Simulation summary

compound; symmetry; system; lab value; method; remark; result
rhombohedral InSn; R-3m, No. 166; -; -; GGA-PBE; -; "average DOS within approximately ±0.2 eV of the Fermi level 0.472 states/eV per atom; Fermi-surface average of vF 13.28 10⁵ m/s"
tetragonal O6SnSr2Zr; P4/mmm, No. 123; at a pressure of 3 GPa; -; LDA; -; calculated Eg^dir 2.638 eV
monoclinic CdMg6O8Zn; C2/m, No. 12; uniaxial strain ε = +2.25% along [100]; -; GGA-PBE; -; "longest Zn bond length in the first coordination shell 2.330 Å; mean ε_trans -0.445 %"
tetragonal BaO2; I4/mmm; -; volume = 16.33 Å³/atom (diffraction); GGA-PBE; -; average volume per atom 17.0 Å3/atom
NbReS4; P-6m2; -; -; rev-vdW-DF2; -; average volume per atom 18.4 Å3/atom
AuLi3; Fm-3m; -; -; PBE+D3(BJ); -; formation energy -0.44 eV per atom
rhombohedral GaInO3; R3c, No. 161; -1.5% (0001) biaxial strain; -; WC; -; me* 0.18 m₀
HfV2C2Si; P3m1; -; -; LDA+SOC; -; average DOS within approximately ±0.2 eV of the Fermi level 0.632 states/eV per atom
tetragonal ordered Ta0.5Nb0.5O2; I41md, No. 109; -; -; PET-OMat-S (machine-learned potential); -; lowest ω_opt(Γ) (< 0 if imaginary) 77.44 cm⁻¹
orthorhombic HfO6Si2; C222, No. 21; at a pressure of 3 GPa; -; GGA-PBEsol; -; "lattice constant a 5.142 Å; b 9.701 Å; crystallographic density Dx 3.703 g/cm³; mean nearest-neighbour distance 1.647 Å"
trigonal AlBP2; P3m1, No. 156; -; -; GGA-PBE; -; average volume per atom 16.1 Å3/atom
4H-SZn; P63mc, No. 186; +3.6% (0001) biaxial strain; -; GGA-PBE; -; "strain-induced change in total energy 21.39 meV/atom; mean in-plane stress (negative in compression) 4.617 GPa"
B2 TiPd; Pm-3m; -; -; GGA-PBE; -; "average DOS within approximately ±0.2 eV of the Fermi level 1.562 states/eV per atom; Fermi-surface average of vF 3.550 10⁵ m/s"
tetragonal C2MoTa; P4/mmm, No. 123; fixed ZrTaC2 cell; -; GGA-PBEsol; -; compression modulus 217 GPa
cubic Br6Cs2PbSn; Fm-3m, No. 225; +1.6% uniaxial deformation along [001], cell otherwise fixed; -; revTPSS; -; hole effective mass mh* harmonically averaged over directions 0.120 m₀
CrFeSTe; P3m1; -; -; GGA-PBEsol; -; formation energy -0.15 eV per atom
hexagonal NiSi; P63/mmc, No. 194; input structure: wurtzite (B4); -; PET-OMat-S (machine-learned potential); -; relative total energy (P213 phase taken as zero) 358.7 meV/atom
B2 AlIr; -; -; -; PET-OMAD-S (machine-learned potential); -; "GH 113.7 GPa; polycrystalline Young's modulus (Hill) 292.2 GPa; C11 349.3 GPa; C12 165.8 GPa; C44 131.2 GPa; ν_VRH 0.285"
SnSi5Ge6; P-4m2; +1.12% shear strain between [110] and [001]; -; GFN1-xTB (tight binding); doubtful: the gap is so narrow that the bands may be inverted; me* 0.35 m₀
orthorhombic GePb2SSe2; Immm, No. 71; -; -; MACE-MPA-0 (machine-learned potential); -; average volume per atom 26.9 Å3/atom
tetragonal F6Pb2Zn; I4/mmm, No. 139; -; -; optB88-vdW; -; calculated Eg 3.96 eV
cubic NiSi2; Fm-3m, No. 225; -; volume = 13.17 Å³/atom (diffraction); CHGNet 0.3.0 (machine-learned potential); -; average volume per atom 13.1 Å3/atom
tetragonal Cr2KLaO6; P4/mmm, No. 123; at a pressure of 2 GPa; -; GGA-PBE; -; relative volume variation -1.111 %
2H-Se2W; P63/mmc, No. 194; +3% biaxial (0001) strain at constant perpendicular cell length; -; LDA; -; lowest ω_opt(Γ) (< 0 if imaginary) 21.22 cm⁻¹
TaWN2; P3m1; +4.5% biaxial strain in the (0001) plane, other dimensions held; -; SevenNet-0 (machine-learned potential); -; "strain-induced change in total energy 79.15 meV/atom; mean in-plane stress (negative in compression) 19.39 GPa"
orthorhombic GaN4Sc2Y; Pmmm, No. 47; fixed Sc2InGaN4 cell; -; PBE0; -; calculated Eg 2.24 eV
trigonal AlGaInSb3; P3m1, No. 156; +3.6% uniaxial deformation along [11-20], cell otherwise fixed; -; GGA-PBEsol; -; "mean nearest-neighbour distance 2.702 Å; minimum distance from Sb to its nearest neighbors 2.662 Å; longest Sb bond length in the first coordination shell 2.840 Å"
monoclinic H6Hf2Ti3Zr; Pm, No. 6; +2.4% uniaxial deformation along [001], cell otherwise fixed; -; GGA-PBE; -; "average DOS within approximately ±0.4 eV of the Fermi level 0.611 states/eV per atom; strain-induced change in total energy 3.955 meV/atom; uniaxial normal stress (compression negative) 4.696 GPa"
Ruddlesden-Popper Sr2ZrO4; I4/mmm; -; -; r²SCAN; -; calculated Eg^dir 3.888 eV
cubic NiSiV; F-43m, No. 216; +3% (111) biaxial strain; -; MACE-MPA-0 (machine-learned potential); -; "strain-induced change in total energy 20.63 meV/atom; mean in-plane stress (negative in compression) 7.711 GPa"
monoclinic ordered FeS0.5Se0.5; P21/m, No. 11; -; -; revPBE; -; "average DOS within approximately ±0.4 eV of the Fermi level 0.614 states/eV per atom; maximum local spin moment 2.625 Bohr magnetons"
InGaS2; -; sheet; -; PBE0@PBE; doubtful; electron affinity χ 3.51 eV